Calculated properties

ZrPdCuIn [P-43m] was studied in PET-OMAD-S (machine-learned potential), where its bulk modulus B equals 130 GPa. moganite (SiO2) [C2/c] (+3% shear strain between [010] and [001]) was studied in HSE06 hybrid DFT, where its calculated minimum direct band gap equals 7.971 eV. Measurements on unstrained SiO2 (P42/mnm) find an optical gap of 8.75 eV (single crystal, 290 K, optical absorption threshold). TaNb2Si6 [C222] was studied in MVS, where its density of states within about 0.4 eV of the Fermi energy equals 0.275 states/eV per atom. Within rMS-RPBEl, BiLaSrBaO6 [Cm] (remark: doubtful: it includes the strain energy of another functional's geometry) is found to have a heat of formation of -2.23 eV per atom. Within SevenNet-l3i5 (machine-learned potential), Mn4WTa5 [P4/mmm] (under 3 GPa pressure) is found to have a cell volume per atom of 14.9 Å^3/atom. Within HSE06 hybrid DFT, SnIn2MnO6 [R3] ((10-10) biaxial strain, ε = +3%) is found to have a net magnetization of 0.50 μB per atom. Within WC, PdLa2As2 [P63/mmc] (under 0.5 GPa pressure) is found to have a cell volume per atom of 24.5 Å^3/atom. Within r²SCAN+D3(BJ)-ATM, 6R-TaSe2 is found to have a cell volume per atom of 22.1 Å^3/atom. Experiment gives TaSe2 (P63/mmc) a volume of 21.75 Å³/atom (diffraction). Pt2TaSe3Te3 [Cm] was studied in r²SCAN+D3(BJ), where its density of states within about 0.2 eV of the Fermi energy equals 0.457 states/eV per atom. Pt10SnPb [Pmmm] was studied in r2SCAN meta-GGA, where its cell volume per atom equals 16.2 Å^3/atom. Within PBE+U, Pd6Gd3Sb5 [Pmmn] is found to have a heat of formation of -0.83 eV per atom. Within DFT (PBEsol), TiSn3S8 [R-3m] is found to have a calculated electronic band gap of 0.45 eV. C6H2B2Cl2O4 [P-1] (under 6 GPa pressure) was studied in rVV10, where its lowest zone-centre optic mode frequency (negative when imaginary) equals 111.1 cm-1. Within DFT (PBEsol), chalcopyrite CdSiAs2 (-1% strain applied along the [001] axis) is found to have a hole eff. mass (directional harmonic avg.) of 0.103 mₑ, a strain-induced change in total energy of 0.374 meV/atom and an axial stress under uniaxial loading (tensile positive) of -0.477 GPa. MnNi5Ga2 [I4/mmm] was studied in MACE-MPA-0 (machine-learned potential) (remark: not the ground state), where its cell volume per atom equals 11.9 Å^3/atom. Bi2MgTe4 [R-3m] was studied in GW (G0W0 from r²SCAN), where its calculated electronic band gap equals 1.22 eV. Within r2SCAN meta-GGA, CoMg3O4 [Cmmm] is found to have a cell volume per atom of 9.4 Å^3/atom. Within MACE-MPA-0 (machine-learned potential), Sb2RuTiO6 [C2/m] is found to have a bulk modulus B of 115 GPa. Within DFT-LDA, TiRh4Zn2Ge [P4/mmm] (+2% biaxial strain in the (001) plane, other dimensions held) is found to have a density of states within about 0.2 eV of the Fermi energy of 0.357 states/eV per atom. Within HSE06 hybrid DFT, K2TeAt6 [I4/m] is found to have a calculated electronic band gap of 1.73 eV. ZnGe3C2 [P3m1] was studied in DFT (PBEsol), where its heat of formation equals 0.77 eV per atom. Within HSE06+D3, C3H5AuClN [P21/m] (at 4 GPa) is found to have a maximum first-shell bond length around carbon of 1.151 angstrom and a volumetric strain of -20.06 %. Cu4Zn3 [Immm] (at 5 GPa) was studied in PET-OMAD-S (machine-learned potential), where its cell volume per atom equals 11.7 Å^3/atom. TiSb4 [Ibam] was studied in HISS+SOC, where its density of states within about 0.4 eV of the Fermi energy equals 0.399 states/eV per atom. Cu4AgRh3 [Cm] was studied in r2SCAN meta-GGA, where its Rh-site bond length averaged over the 12 nearest neighbours equals 2.649 angstrom. Within r2SCAN meta-GGA, Ga2Ni4FeMn [P4/mmm] is found to have a heat of formation of -0.33 eV per atom. Within DFT (PBEsol), MgCd2SSe2 [P-3m1] is found to have a cell volume per atom of 20.8 Å^3/atom. RuNdSr2O6 [Fm-3m] was studied in SevenNet-l3i5 (machine-learned potential) (remark: without LO-TO splitting), where its highest optical phonon frequency at Γ equals 775 cm-1. Within DFT (PBEsol), Sn3Cd5 [P4/mmm] (remark: without LO-TO splitting) is found to have a highest optical phonon frequency at Γ of 114 cm-1. Within HSE06 hybrid DFT, Li2HSbS4 [P1] (remark: doubtful) is found to have an effective mass of electrons of 0.88 mₑ. Within PBEsol+DMFT, PdMn [P4/mmm] ((001) biaxial strain, ε = +1%) (remark: not the ground state) is found to have a largest long-lived d-shell local moment in the paramagnetic state of 3.940 μ_B and a largest instantaneous d-shell moment m_inst of 4.024 μ_B. Cd4SnSiO8 [P2/m] was studied in LAK, where its calculated minimum direct band gap equals 1.572 eV.